With r2SCAN meta-GGA, we obtain for Ge4Se3S in Pmn21 a calculated band gap of 0.9 eV. Measurements on GeS0.25Se0.75 (alloy, Pnma) find a band gap of 1.27 eV (nanostructure, diffuse reflectance).
Calculations on SrPd6Cu6 in Immm, no. 71 with r2SCAN meta-GGA yield a bulk elastic modulus of 137 GPa.
With r2SCAN meta-GGA, we obtain for Mn2Co in I4_1/amd, no. 141 (nonmagnetic calculation) a density ρ of 9.15 g/cc, a cohesion energy of 3.26 eV atom⁻¹ and a N(EF) of 1.493 per eV per atom.
With r2SCAN+rVV10, we obtain for MnNi3Ge2 in P6_3/mmc, no. 194 a density ρ of 8.51 g/cc, a signed distance to the hull of all other phases (positive above) of 26 meV/atom, a cohesion energy of 4.68 eV atom⁻¹ and a N(EF) of 0.55 per eV per atom.
With r2SCAN meta-GGA, we obtain for NaInSn2 in P2_12_12_1, no. 19 (temperature: 300) a phonon thermal conductivity κph in the direction where it is highest, from the Boltzmann equation with r2SCAN at 300 K of 1.05 W/mK, a directionally averaged lattice thermal conductivity κl at 300 K for a monoisotopic composition (Peierls–Boltzmann equation, r2SCAN) of 0.86 W/mK, a four-phonon scattering fraction for heat-carrying modes at 300 K from the Boltzmann transport equation with r2SCAN of 12.6 %, a phonon MFP at 50% of cumulative κL at 300 K from the Boltzmann transport equation with r2SCAN of 26.7 nm, a lattice contribution to the thermal conductivity along a at 300 K (Boltzmann transport, r2SCAN functional) of 1.05 W/mK and a b-axis κl at T = 300 K obtained by solving the BTE with the r²SCAN functional of 0.74 W/mK.
Calculations on the (131) surface of ThGe2 in Cmmm with DFT (PBEsol) yield an E_vac − EF of 3.7 eV.
With r2SCAN+D4, we obtain for monoclinic As2Se3 in P2_1/c, no. 14 a bulk elastic modulus of 19 GPa. Experiment gives As2Se3 (amorphous) a bulk modulus of 14 GPa.
Calculations on Ba3Sr4O7 in R-3m, no. 166 with HSE06 hybrid DFT yield a calculated minimum direct band gap of 4.03 eV.